Calculated properties

Formula & Space group & Case & Method & Remark & Formation energy [eV/atom] & measured \\
\hline
Cu2ZnZrS4 & I-4 & - & PBE+rVV10L & doubtful: it includes the strain energy of another functional's geometry & -0.8 & - \\
SrSnI2 & P-3m1 & - & PBEsol & - & -0.9 & - \\
Zn$_{4}$SnGeSi$_{2}$N$_{8}$ & P1 & - & PET-OMAD-S (machine-learned potential) & - & -0.5 & - \\
platinum silicide & Pmmn & - & MACE-MPA-0 (machine-learned potential) & - & -0.6 & PtSi (Pnma): formation enthalpy = -120 kJ/mol (298.15 K) \\
Zr$_{3}$Al$_{3}$C$_{5}$ & P6$_{3}$/mmc & - & PBE & - & -0.6 & - \\
Co₃PbN & Pm-3m & - & PBEsol & - & 0.1 & - \\
CsRbSn$_{2}$Br$_{6}$ & P4/mmm & - & PBE & - & -1.3 & - \\
MgCd$_{2}$HgS$_{4}$ & Amm2 & - & PET-MAD-S 1.6 (machine-learned potential) & - & -0.9 & - \\
Ge₄SSeTe₂ & Pm & - & PET-OMat-S (machine-learned potential) & doubtful: it includes the strain energy of another functional's geometry & -0.1 & - \\
SnPbI$_{4}$ & P2/m & - & rev-vdW-DF2 & - & -0.9 & - \\
YFe$_{4}$As$_{2}$ & P4$_{2}$/mnm & - & PBE & - & -0.4 & - \\
ditungsten nitride & I4$_{1}$/amd & - & PBEsol & - & -0.2 & W2N (Fm-3m): formation enthalpy = -71 kJ/mol, or -0.245 eV/atom (298 K) \\
TiBi2S6 & Fdd2 & - & PBEsol & - & -0.4 & - \\
Au$_{5}$Sb & R32 & - & MACE-MPA-0 (machine-learned potential) & - & 0.0 & - \\
Si$_{2}$CO$_{6}$ & C2 & - & PBE & - & -2.0 & - \\
Co$_{5}$Ga$_{3}$GeSi & Cmcm & - & PBE & - & -0.3 & - \\
TaNb$_{7}$C$_{8}$ & P2/m & - & PBEsol & - & -0.6 & - \\
WNiGe & P4/nmm & - & RPBE & doubtful: it includes the strain energy of another functional's geometry & 0.1 & - \\
PbSnCSe & P3m1 & - & MACE-MPA-0 (machine-learned potential) & doubtful: it includes the strain energy of another functional's geometry & 0.6 & - \\
SnGeSiO$_{6}$ & P2 & - & r²SCAN & - & -2.0 & - \\
PdNi$_{7}$ & C2/m & - & LDA & doubtful: it includes the strain energy of another functional's geometry & 0.0 & - \\
AlB4N3As2 & Cm & - & rev-vdW-DF2 & - & -0.3 & - \\
ThPt$_{2}$Ge$_{2}$ & I4/mmm & - & PBEsol & - & -0.8 & - \\
PbCd2S3 & Cc & Cc order & PBE & - & -0.5 & - \\